DFT results

GGA-PBE run on Ti₂CN in R3̄m, +2.4% uniaxial strain along [1-100] finished: density of states within about 0.2 eV of the Fermi energy = 0.343 states/eV per atom, mean Fermi speed = 5.795 10⁵ m/s, E_strain = 7.663 meV/atom, stress along the uniaxial loading direction (positive for tension) = 10.50 GPa
optB88-vdW run on titanium(IV) oxide-II, +1.6% uniaxial strain along [001], other dimensions held finished: harmonic average of the effective mass of holes over crystal directions = 1.109 m₀, E_strain = 2.994 meV/atom, stress along the uniaxial loading direction (positive for tension) = 5.685 GPa [lab value: unstrained TiO2 (anatase, I41/amd): hole mass 0.8 m_e]
PET-OMat-S+D3(BJ) (machine-learned potential) run on intermetallic TaNb₂Bi₃ in Cm finished: G_Hill = 40.05 GPa, Hill Young's modulus E_H = 108.6 GPa, Poisson's ratio ν_H in the Hill approximation = 0.356, polycrystalline longitudinal sound velocity = 3.823 km s⁻¹, S-wave velocity of the polycrystalline material = 1.810 km s⁻¹, Debye temperature derived from elastic moduli = 214.8 K
r²SCAN run on intermetallic SmCuGa₃ in I4̄m2 finished: net magnetic moment μ = 1.15 μB per atom
PET-OMAD-S (machine-learned potential) run on Ti2TaNbN4 in R3m, +0.8% biaxial strain in the (0001) plane finished: average volume per atom = 10.0 Å3/atom
r2SCAN+rVV10 run on Mo₃WSeTe₇ in Pm, +1.6% biaxial strain in the (001) plane finished: density of states within about 0.4 eV of the Fermi energy = 0.318 states/eV per atom
GGA-PBEsol run on BaPbSn₂O₆ (barium lead tin oxide) in P4/mmm finished: unit-cell edge length a = 4.102 angstrom, c-axis length = 8.196 angstrom, calculated density = 8.161 g/cm3, avg. NN distance r_NN = 2.215 angstrom
GGA-PBE run on intermetallic Fe₃Co₂Pd₅ in C2/m, -0.8% biaxial strain in the (100) plane finished: unit-cell edge length a = 13.78 angstrom, lattice parameter b = 3.763 angstrom, c-axis length = 5.325 angstrom, calculated density = 10.04 g/cm3, avg. NN distance r_NN = 2.649 angstrom, minimum first-shell distance around Co = 2.651 angstrom
GGA-PBEsol run on MnCuF₄ (manganese copper fluoride) in Cmmm, on the lattice of MnFeF4 finished: density of states within about 0.2 eV of the Fermi energy = 0.444 states/eV per atom, degree of spin polarisation around E_F = 100 %, max. atomic spin moment m_s = 4.175 Bohr magnetons
GGA-PBEsol run on NiAs-type chromium monoantimonide finished: unit-cell edge length a = 3.949 angstrom, c-axis length = 5.754 angstrom, calculated density = 7.428 g/cm3, avg. NN distance r_NN = 2.696 angstrom [lab value: a = 4.117, c = 5.453 Å (single crystal, 250 K, single-crystal X-ray diffraction), density 7.08 g/cm³ (hexagonal)]
r2SCAN+rVV10 run on ordered Hf₀.₅Ti₀.₅Si₂ in Amm2, +0.75% uniaxial strain along [100] finished: density of states within about 0.2 eV of the Fermi energy = 0.211 states/eV per atom
PBE0@PBE run on Zr₂As₃PS₁₂ in Pm, +0.75% shear strain between [001] and [010] finished: calculated energy band gap = 2.59 eV
GGA-PBEsol run on Hf4Sn2SiGeO16 in P-4m2, -1% uniaxial strain along [100] (remark: doubtful: the cells may differ in a second way, such as a distortion that only some of them made, so their differences needn't come from the stated change) finished: c-axis length = 6.486 angstrom, calculated density = 7.494 g/cm3, avg. NN distance r_NN = 1.861 angstrom, minimum first-shell distance around Si = 1.621 angstrom, longest center-to-vertex distance in the Si coordination polyhedron = 1.671 angstrom, avg. transverse strain ε_T = 0.397 %
r²SCAN run on Ga2B2N3P in Pmm2, at 2 GPa finished: m_e* = 0.40 m₀
GGA-PBE run on Zr₃HfS₂Se₆ in Pm (remark: doubtful: it includes the strain energy of another functional's geometry) finished: enthalpy of formation = -1.40 eV per atom
GGA-PBEsol run on NiZn in R-3m, started as CuPt type (remark: doubtful: it includes the strain energy of another functional's geometry) finished: enthalpy of formation = -0.14 eV per atom